compound & symmetry & system & method & remark & top zone-centre optical mode [cm^-1] & expt. \\
\hline
Rb2Ag2SeTe & P-6m2, no. 187 & - & PET-OMAD-S (machine-learned potential) & without LO-TO splitting & 168 & - \\
BaSrZnF6 & Imm2, no. 44 & - & PET-MAD-S 1.6 (machine-learned potential) & without LO-TO splitting & 388 & - \\
In4AlNSb4 & R3m, no. 160 & - & PET-OMat-S (machine-learned potential) & without LO-TO splitting & 460 & - \\
SrWO4 & I41/a, no. 88 & constrained to the BaWO4 lattice & r2SCAN & without LO-TO splitting & 907 & unstrained SrWO4 (I41/a): highest zone-centre phonon 921 cm⁻¹ (room-temperature Raman scattering) \\
rutile VO2 & P42/mnm, no. 136 & uniaxially strained by +2% along [110] & HSE12s & without LO-TO splitting & 833 & unstrained VO2 (low-temperature phase, P21/c): highest zone-centre phonon 710 cm⁻¹ (infrared-active, E perpendicular to a_m, infrared spectroscopy) \\
Ni4AlGe3 & Im-3m & - & HSE06 & without LO-TO splitting & 288 & - \\
Ta3Ir4Cu & Pmmm, no. 47 & - & PET-MAD-S 1.6 (machine-learned potential) & without LO-TO splitting & 179 & - \\
LaYPtCu & Amm2, no. 38 & - & PET-MAD-S 1.6 (machine-learned potential) & without LO-TO splitting & 149 & - \\
RbLi2AsBr6 & R-3, no. 148 & constrained to the RbLi2SbBr6 lattice & PBEsol & without LO-TO splitting & 276 & - \\
TiRuCN & P-3m1, no. 164 & - & PET-MAD-S 1.6 (machine-learned potential) & without LO-TO splitting & 695 & - \\
Mg2STe & R3m, no. 160 & strained +3% in shear between [1-100] and [0001] & r2SCAN & without LO-TO splitting & 373 & - \\
Hf3InB & Pm-3m & - & PET-MAD-S 1.6 (machine-learned potential) & without LO-TO splitting & 560 & - \\
InBN2 & P-4m2, no. 115 & (110)-plane biaxial strain: -1.5% & PBEsol & without LO-TO splitting & 891 & - \\
ZrSiSb2 & Amm2, no. 38 & - & PET-OMat-S (machine-learned potential) & without LO-TO splitting & 339 & - \\
CoBiS4 & C2/m, no. 12 & - & rVV10 & without LO-TO splitting & 300 & - \\
Cs2K2Mg4SbP3 & I4mm, no. 107 & - & r2SCAN & without LO-TO splitting & 339 & - \\
Hf2TiCoV4Ge4 & Amm2, no. 38 & P = 15 GPa & PET-OMat-S (machine-learned potential) & without LO-TO splitting & 367 & - \\
RbAgPo & P4/nmm & - & PBEsol & without LO-TO splitting & 99 & - \\
K2ZrCl2I4 & C2/m & - & PBE0 & without LO-TO splitting & 314 & - \\
InBiO4 & P2/c & - & PBEsol & without LO-TO splitting & 638 & - \\
MnAlPb & I4mm, no. 107 & - & BEEF-vdW & doubtful: it relaxed to a cell whose proportions differ from the given one's by over 8%; without LO-TO splitting & 227 & - \\
Al3GaP2As2 & Amm2 & -0.8% uniaxial strain along [100] & PBEsol & without LO-TO splitting & 418 & - \\
ScGa4AlSb6 & P3m1, no. 156 & - & r2SCAN & without LO-TO splitting & 318 & - \\
Sn4F4I3Br & Cm, no. 8 & - & r²SCAN+rVV10 & without LO-TO splitting & 345 & - \\